Computed values

CuGd2O4 (I4/mmm), -1.5% uniaxial strain parallel to [110] by GGA-PBEsol => V/N 12.4 A^3/atom [lab value: unstrained CuGd2O4 (I4/mmm): volume = 12.85 Å³/atom (diffraction)]
GaSc2N3 (P-3m1), -2.4% uniaxial strain parallel to [11-20] by GGA-PBEsol => frequency of the lowest Γ-point optical mode (negative values denote imaginary frequencies) 92.07 cm⁻¹
cubic Laves phase Al2La (Fd-3m) by PET-OMat-S (machine-learned potential) => V/N 22.6 A^3/atom
SnVSe4 (P3m1), under biaxial strain of -3% in the (0001) plane, other dimensions fixed by PBE+D3(BJ) => net magnetic moment μ 0.18 Bohr magnetons per atom
cubic SnCsI3 by GGA-PBE => calculated energy band gap 0.20 eV
hcp Mg (P63/mmc), +1.5% uniaxial strain along [11-20] by MACE-MPA-0 (machine-learned potential) => V/N 22.9 A^3/atom [lab value: unstrained Mg (P63/mmc): volume = 23.79 Å³/atom (diffraction)]
BiCuK2Br6 (Fm-3m), at p = 2 GPa by GGA-PBE => unit cell dimension a 10.81 Å, theoretical density 4.364 g/cm³, nearest-neighbor distance averaged over all atoms 2.851 Å, d_min(Cu–first shell) 2.576 Å, maximum distance from Cu to its first-shell neighbors 2.576 Å, dilatation ΔV/V -6.482 %
Fe17Gd2B2 (C2/m) by PBE+U => formation enthalpy -0.05 eV atom⁻¹
Ge2Al2Te5 (P-3m1) by SCAN (remark: doubtful) => DOS within ~0.2 eV of EF 0.116 states/eV per atom
HfVCN (P4/mmm) by SevenNet-l3i5 (machine-learned potential) => bulk modulus B 301 GPa
ordered Sn0.75Ge0.25Se, nanosheet by GGA-PBE => formation enthalpy -0.18 eV atom⁻¹
Al2NP (R3m), -3% uniaxial strain parallel to [1-100] by GGA-PBEsol => V/N 14.7 A^3/atom
ordered Mg0.5Zn0.5O (R-3m), under biaxial strain of -1.5% in the (0001) plane by PBE0@PBE => calculated minimum direct band gap 5.684 eV [lab value: Mg0.5Zn0.5O (alloy, P63mc): band gap = 4.5 eV (film)]
Pt3ZnCaO8 (R3m) by GGA-PBE (remark: doubtful) => harmonic mean of the directional hole effective masses 3.665 m0
AlGaO3 (R3c), +3.6% biaxial strain in the (0001) plane by DFT-LDA => static dielectric constant 13.9
GaInNSb (Pmm2) by DFT-LDA => DOS within ~0.2 eV of EF 0.284 states/eV per atom, average Fermi velocity 7.550 10⁵ m/s